Simulation summary

r2SCAN run on orthorhombic ZnBiLiO4 in Imma finished: volume per atom = 12.3 Å^3/atom
r2SCAN+U run on monoclinic Pu3AcTl2O12 in C2/m finished: volume per atom = 17.2 Å^3/atom
r2SCAN run on hexagonal Ir2Ba3LiO9 in P6_3/mmc finished: volume per atom = 13.8 Å^3/atom [experiment: volume 13.80 Å³/atom (diffraction)]
r2SCAN run on Zr3Ti in Imm2 finished: volume per atom = 22.0 Å^3/atom
r2SCAN+rVV10 run on SrLaCuSe3 in P21/m finished: volume per atom = 27.2 Å^3/atom
r2SCAN+U run on monoclinic SnNpNa2O6 in P2_1/c finished: volume per atom = 12.7 Å^3/atom
r2SCAN+U+rVV10 run on Li4MnBr6F in F-43m finished: volume per atom = 25.1 Å^3/atom
r2SCAN run on orthorhombic Al5Au3Ca2 in Cmc2_1 finished: volume per atom = 19.2 Å^3/atom
r2SCAN run on orthorhombic CuTi2N in Cmcm finished: volume per atom = 12.0 Å^3/atom
r2SCAN+U run on monoclinic NpNa2K2O4 in C2/m finished: volume per atom = 17.7 Å^3/atom
r2SCAN run on orthorhombic Cr3V in Immm finished: volume per atom = 12.9 Å^3/atom
r2SCAN run on monoclinic HoTbPm2N4 in P2/m finished: volume per atom = 15.6 Å^3/atom
r2SCAN+U run on monoclinic Co2Ag3Cl8 in C2/m finished: volume per atom = 23.6 Å^3/atom
r2SCAN run on tetragonal Ga16Rh3Y4 in P4/mmm finished: volume per atom = 17.9 Å^3/atom
r2SCAN+rVV10 run on hexagonal AgBa2LiP2 in P-6m2 finished: volume per atom = 25.5 Å^3/atom
r2SCAN+rVV10 run on trigonal InScMgI6 in P312 finished: volume per atom = 39.2 Å^3/atom
r2SCAN run on Y12Co6Ge in Im-3 finished: volume per atom = 23.7 Å^3/atom
r2SCAN run on monoclinic Cu2Pd4La3 in C2/m finished: volume per atom = 21.9 Å^3/atom
r2SCAN run on Na2LiAlH6 in R-3 finished: volume per atom = 9.7 Å^3/atom
r2SCAN run on monoclinic Ba2ZnP6O28 in C2/c finished: volume per atom = 17.8 Å^3/atom
r2SCAN run on Sr2PtGe in P21/m finished: volume per atom = 28.5 Å^3/atom
r2SCAN+rVV10 run on triclinic C15H12N2O4 in P-1 finished: volume per atom = 9.5 Å^3/atom
r2SCAN run on Li4Zn2GeSi in P-6m2 finished: volume per atom = 15.9 Å^3/atom
r2SCAN+rVV10 run on monoclinic AuMgLaTe3 in P2_1/m finished: volume per atom = 28.5 Å^3/atom
r2SCAN run on monoclinic GaAgCa4 in C2/c finished: volume per atom = 31.9 Å^3/atom
r2SCAN run on tetragonal NiMnTa4 in I422 finished: volume per atom = 15.8 Å^3/atom
r2SCAN run on tetragonal Pt4Pd3Co in I4/mmm finished: volume per atom = 14.8 Å^3/atom
r2SCAN run on trigonal Bi2Zr4AsP in P-3m1 finished: volume per atom = 22.6 Å^3/atom
r2SCAN run on tetragonal GaAuZr2 in P4/mmm finished: volume per atom = 19.0 Å^3/atom
r2SCAN+U run on CuFe2(AsO4)2(OH)2 in P-1 finished: volume per atom = 11.0 Å^3/atom
r2SCAN run on monoclinic Ac5O10Se2Cl3 in C2/m finished: volume per atom = 19.2 Å^3/atom
r2SCAN run on hexagonal PtRuMg4Si2 in P-6m2 finished: volume per atom = 16.9 Å^3/atom